Calculated properties

When tetragonal HfO₄Sn (P4̄2₁m) is calculated with HSE06@PBE, the calculated E_gap is 4.4 eV. When tetragonal Ba₂O₆TiV (P4/mmm) is calculated with r2SCAN, the calculated E_gap is 0.0 eV. When orthorhombic zinc thiogallate (Aem2) is calculated with PBEsol, the calculated E_gap is 1.8 eV. When trigonal As₅Ga₅InSb (P3m1) ((0001) in-plane biaxial strain of +2%) is calculated with LAK, the calculated E_gap is 0.2 eV. When trigonal ordered In₀.₇₅Ga₀.₂₅Se (P3m1) ((0001) in-plane biaxial strain of -1%) is calculated with HSE06@PBE, the calculated E_gap is 1.2 eV. We ran HSE06 on Sn5Se6Te4 (P3m1) and found that its calculated E_gap is 0.0 eV. Measurements on NaBiS2 (alloy, Fm-3m) find a band gap of 1.4 eV (nanostructure, optical absorption). We ran mBJ on NaBiS2 (R-3m) and found that its calculated E_gap is 2.3 eV. When Ca2ZrTiO6 (Fm-3m) is calculated with r2SCAN0, the calculated E_gap is 5.1 eV. In experiments on SnO2 (phase not stated), the band gap is 3.5 eV (before swift heavy ion irradiation). When trigonal tin dioxide (P3₂21) is calculated with HSE06, the calculated E_gap is 3.1 eV. When MgCdWGeO6 (R3) is calculated with HSE06@PBE, the calculated E_gap is 2.8 eV. We ran PBEsol on tetragonal Co₂HfSi₂ (I4/mmm) ((001) in-plane biaxial strain of +1.6%) and found that its calculated E_gap is 0.0 eV. When tetragonal PbTiO3 (P4mm) (-1.6% uniaxial strain along [110]) is calculated with HSEsol, the calculated E_gap is 2.9 eV.